First-principles data

We ran HSE06-D3(BJ)//r²SCAN+rVV10 on the ligand transfer F* + Sn(acac)2 → acac* + SnF(acac), which hands acac to a top Si atom (originally bonded to 3 N and 1 F) on β-Si3N4(0001) slab whose surface carries 6.0 F atoms and 6.0 NH species per nm² (lateral cell area of 1.50 nm²) (remark: r2SCAN+rVV10 missed its lab check on barriers; a lower path may exist) and found that its reaction barrier with respect to the adsorbed reactant is 2.10 eV, its transition-state energy relative to the separated reactants is 1.29 eV, its barrier for the reverse step, starting from the adsorbed products is 1.69 eV and its overall activation barrier including product desorption (maximum energy increase from any state to a subsequent one) is 2.10 eV.
We ran ωB97M-V//PBE0-D3(BJ) on the gas-phase reaction Rh(Me-amd)(cod) + NH3 → Rh(NH2)(cod) + HMe-amd (Me-amd: N,N'-dimethylacetamidinato, cod: 1,5-cyclooctadiene) (remark: not checked against measurements; the saddle lies below the separated products; the reactants first form a complex; the barrier from the reactants' complex may be much higher) and found that its ΔH^‡ at 298 K for one step, referenced to isolated reactants is -1.0 kJ mol⁻¹, its activation Gibbs energy ΔG‡ at 298 K and 1 bar for a single step, with separated reactants as the zero of energy is 50 kJ mol⁻¹, its activation Gibbs energy ΔG‡ at 500 K and 1 bar for a single step, with separated reactants as the zero of energy is 84 kJ mol⁻¹ and its activation Gibbs energy ΔG‡ at 700 K and 1 bar for a single step, with separated reactants as the zero of energy is 118 kJ mol⁻¹.
When adsorbed CO2 on Ni/Si-terminated NiSi(111) is calculated with optB88-vdW//rev-vdW-DF2 (remark: the same calculation in rev-vdW-DF2 missed its lab check), the adsorption energy (negative values indicate binding) is -0.94 eV and the E_form (ref. H2O(g), CH4(g), H2(g)) is 0.93 eV.
We ran r²SCAN + Boltzmann transport with a constant mean free path on Ru2Al3 [I4/mmm] (r2SCAN lattice parameters and atomic positions) (remark: not checked against measurements) and found that its [ρ(B) − ρ(0)]/ρ(0) (orbital, B ⊥ J, mean of three axes, Bλ = 100 T nm) is 0.70 %, its [ρ(B) − ρ(0)]/ρ(0) (orbital, B ⊥ J, mean of three axes, Bλ = 1000 T nm) is 25 %, its ordinary (orbital) longitudinal magnetoresistance averaged over three axes at a field–mean-free-path product of 100 T nm is 0.14 % and its ordinary (orbital) longitudinal magnetoresistance averaged over three axes at a field–mean-free-path product of 1000 T nm is 7.2 %.
We ran ωB97M-V//ωB97X-D3(BJ) on the gas-phase dissociative electron attachment e⁻ + SiEt(NMe2)3 → Si(NMe2)3⁻ + C2H5 (remark: not checked against measurements) and found that its thermochemical threshold at 0 K is 2.71 eV.
We ran r²SCAN+rVV10 on the reaction O-SiMe2(NMe2)* + O3 → O-SiMe2(NMeCH2-OOOH)* (oxidant's insertion; following O-H* + SiMe2(NMe2)2 → O-SiMe2(NMe2)* + HNMe2; the grafted Si is bonded to one O of the surface) on α-cristobalite SiO2(101) surface with a single-silanol density of 4.9 nm⁻² (1.63 nm² slab cell) and found that its zero-point energy correction to the transition-state energy relative to the separated reactants is -0.07 eV and its zero-point vibrational energy (ZPVE) correction to the reaction energy of the product relative to the separated reactants is 0.12 eV.
When a Ru atom (bonded to 7 C, and to 2 Ru of the surface) of intact adsorbed tricarbonyl(1,3-cyclohexadiene)ruthenium on bare (0001)-oriented ruthenium surface (adsorbed at an areal density of 0.99/nm²) is calculated with RPBE ΔSCF on r²SCAN+rVV10 geometries (remark: not checked against measurements; at best metastable, as a reacted form is lower; less sure for a transition metal in a compound), the core-level Ru 3d5/2 binding-energy shift (relative to Ru bonded to 7 C in gaseous Ru(chd)(CO)3, after adding the adsorbate-free surface's work function) is -1.78 eV.
When an In atom (bonded to 4 O and 1 H; to 4 O without the defect; 1.88 Å from the defect) at an O vacancy holding two H (charge 0; as two H on metals; the missing O was bonded to 2 In and 1 Ga; nearest metals Ga at 1.8 Å, In at 2.1 Å, Zn at 3.0 Å, In at 3.2 Å and Zn at 3.4 Å) in non-crystalline In–Ga–Zn oxide with [In]:[Ga]:[Zn] = 5:1:6 is calculated with r²SCAN (remark: such values missed their lab check, which had only other elements; a learned potential made the glass; includes a lasting rearrangement of the glass), the ¹¹⁵In NQCC (C_Q) is -226 MHz and the EFG tensor asymmetry is 0.54.
We ran harmonic transition-state theory on RPBE//rev-vdW-DF2 on the elementary step Al(CH3CH(CH2)CH3)F2* → CH3CH(CH2)CH3* + AlF2* on Al3Ti(110) with Al termination (remark: an earlier saddle may be higher; no saddle was found on the path) and found that its lg(k_fwd/s⁻¹) at 200 °C is 8.1, its lg(k_fwd/s⁻¹) at 300 °C is 9.2, its lg(k_fwd/s⁻¹) at 400 °C is 9.9, its log10 of the reverse rate constant in s⁻¹ at 300 °C, per site at unit coverages is 11.9 and its log10 γ at 300 °C, γ = reaction probability per gas-surface collision is -0.3.
We ran RPBE on L21 ScCu2Ga and found that its cell parameter a is 6.269 Å. Experimentally, ScCu2Ga (Fm-3m) has a = 6.158 Å (diffraction).
We ran CCSD(T)//ωB97X-D3(BJ) on the gas-phase dissociative electron attachment e⁻ + ZnMe(OiPr) → Zn(OiPr)⁻ + CH3 (remark: not checked against measurements) and found that its thermochemical threshold at 0 K is 1.55 eV.
When NH3* → NH2* + H* on Rh(111) already carrying 7.9 × 10¹⁴ NH/cm² (simulation cell of 1.01 nm² in the surface plane) is calculated with r²SCAN+rVV10//rev-vdW-DF2 (remark: the same calculation in rev-vdW-DF2 missed its lab check on clean surfaces' barriers; the layer rearranges into a higher form than its reference, and a lower one may exist; the slab's lower magnetic state isn't used; it binds differently on the clean surface), the transition-state energy relative to that on the clean surface, both referenced to the gas phase is 0.66 eV.
When Mo(CH2CHCHCH2)(CH2CHCCH2)/Mo(110) is calculated with rev-vdW-DF2, the shortest molybdenum-molybdenum bond from adsorbate to surface is 2.42 Å, the nearest surface Mo distance from adsorbate C is 2.12 Å, the nearest surface Mo distance from adsorbate H is 2.17 Å, the maximum C-C bond length within the adsorbate is 1.51 Å and the longest Mo–C bond in the adsorbed species is 2.56 Å.
When the gas-phase dissociative ionization e⁻ + WCl3Br2 → WCl2Br2⁺ + Cl + 2 e⁻ is calculated with B2GP-PLYP-D3(BJ)//ωB97X-D3(BJ) (remark: not checked against measurements), the thermochemical threshold at 0 K is 10.62 eV.
When the aqueous conversion of [Co(C6H5O7)(OH)(H2O)2]²⁻ (distorted octahedral, quartet, ligand bound by 1 alcohol OH and 2 carboxyl O, protonated at coordinated alcohol O) to [Co(C6H5O7)(OH)]²⁻ (tetrahedral, quartet, ligand bound by 1 alcohol OH and 2 carboxyl O, protonated at coordinated alcohol O) (balanced by liquid water; ligand, in any protonation state: citrate) is calculated with r²SCAN-D4/SMD//B3LYP-D4 with no outer waters (remark: not checked against measurements), the ΔG° at 25 °C is 9.6 kJ mol⁻¹.
When an O atom (bonded to 3 Ga; 3.60 Å from the defect) at interstitial H (charge +1; as a hydroxyl; nearest metals Zn at 2.5 Å, In at 2.5 Å, Ga at 2.5 Å, Zn at 2.6 Å and In at 2.7 Å) in non-crystalline In–Ga–Zn oxide with [In]:[Ga]:[Zn] = 1:3:2 is calculated with r²SCAN (remark: not checked against measurements; a learned potential made the glass; without the cell's charged background, about 0.2 eV higher per unit of positive charge; with the core hole its sign may differ), the ΔE_B(O 1s, initial state) with respect to the pristine-film O average is 0.10 eV and the initial-state O 1s core-level shift (CLS) from the same atom's binding energy in the pristine structure is -0.23 eV.
When a surface Ir atom (bonded to 9 Ir, and to F of the adsorbate; 1.2 Å below the adsorbate-free surface's top heavy atom; one of 2 alike) beside intact adsorbed WF6 on Ir(111), with a quarter layer of O in fcc hollows (2×2) (coverage 0.98 per nm²) is calculated with r²SCAN ΔSCF on r²SCAN+rVV10 geometries (remark: its lab check passed, but had no case like this; partly dissociated, with a bond stretched by over 18%; a bond of the surface opens), the iridium 4f7/2 electron binding energy below the Fermi level after calibration against a single experimental peak is 60.63 eV, the Ir 4f7/2 core-level shift with respect to the substrate line is -0.18 eV, the ΔBE_initial(Ir 4f7/2) vs. substrate peak is -0.20 eV and the final-state (screening) contribution to the Ir 4f7/2 binding energy shift from the substrate line is 0.02 eV.
We ran r²SCAN on H_i–V_Si in sinoite (Si2N2O) (q = -3) (remark: such values missed their lab check; the frozen core may make Si's shifts 10 to 20% too large) and found that its initial-state ΔBE(Si 2p) vs. defect-free crystal (single atom at r = 2.7 Å from defect center) is -1.89 eV, its initial-state Si 2p core-level binding-energy shift relative to the perfect crystal, averaged over 2 atoms 2.9 Å from the defect center is -2.69 eV, its initial-state ΔBE(Si 2p) vs. defect-free crystal (single atom at r = 3.1 Å from defect center) is -2.85 eV, its initial-state Si 2p core-level binding-energy shift relative to the perfect crystal, averaged over 2 atoms 3.2 Å from the defect center is -2.84 eV and its initial-state ΔBE(Si 2p) vs. defect-free crystal (single atom at r = 3.3 Å from defect center) is -2.78 eV.
We ran scalar-relativistic CCSD(T) on a neutral In atom interacting with a neutral Hg atom in vacuum (lowest-energy electronic solution found, head-on encounter, energy as E_CM) (remark: not checked against measurements) and found that its closest-approach distance at 1 eV is 2.317 Å, its closest-approach distance at 3 eV is 2.101 Å, its closest-approach distance at 10 eV is 1.830 Å, its closest-approach distance at 30 eV is 1.572 Å, its closest-approach distance at 100 eV is 1.286 Å and its closest-approach distance at 300 eV is 1.024 Å.
We ran r²SCAN+rVV10 on Fe single atom + 2 V_Se (adjacent, both top layer) in free-standing 1H-WSe2 monolayer (adsorbed from above) (remark: this method missed its lab check) and found that its z coordinate relative to the sheet's mid-plane is 1.77 Å.
When the reaction AlEt3 → AlEt2* + Et* (AlEt3 = triethylaluminium) on Cu (111), bare (lateral cell area: 0.88 nm²) is calculated with rev-vdW-DF2//r²SCAN+rVV10 (remark: r2SCAN+rVV10 missed its lab check on barriers; crowded by its periodic images), the energy barrier with respect to the adsorbed state is 0.16 eV and the transition-state energy relative to the separated reactants is -0.86 eV.
When bis(1-dimethylamino-2-propoxo)copper adsorbed on hydroxylated α-Al2O3(0001), with 15.3 bridging OH per nm² (not dissociated, surface concentration 0.73E14 cm-2) is calculated with ωB97M-V//r²SCAN+rVV10 (remark: not checked against measurements), the E_ads (negative for stable adsorption) is -1.63 eV.
When H_i–Si_Ga in β-Ga2O3 (Ga site (4 × O, 1.84–1.87 Å), q = 0) is calculated with r²SCAN, the QTAIM charge of a single Ga atom 3.2 Å away from the defect centre is 1.99 e, the QTAIM charge of a single Ga atom 3.6 Å away from the defect centre is 1.99 e, the QTAIM charge of a single O atom 3.6 Å away from the defect centre is -1.31 e, the QTAIM charge of a single Ga atom 3.7 Å away from the defect centre is 1.91 e, the QTAIM charge of a single Ga atom 3.8 Å away from the defect centre is 1.91 e and the QTAIM charge of a single Ga atom 4.2 Å away from the defect centre is 1.99 e.
When an O atom (bonded to 3 In and 1 Zn; 1.73 Å from the defect) at interstitial H (charge -1; as a hydroxyl; nearest metals In at 2.5 Å, In at 2.6 Å, In at 2.7 Å, Zn at 2.8 Å and In at 2.8 Å) in amorphous In-Ga-Zn oxide (In:Ga:Zn = 3:1:1) is calculated with r²SCAN (remark: not checked against measurements; a learned potential made the glass; metals trap two of the electrons, and in HSE06 such forms are almost never as stable as charge +1; includes a lasting rearrangement of the glass; without the cell's charged background, about 0.2 eV higher per unit of positive charge; with the core hole its sign may differ), the ΔE_B(O 1s, initial state) with respect to the pristine-film O average is 0.11 eV and the initial-state O 1s core-level shift (CLS) from the same atom's binding energy in the pristine structure is -0.01 eV.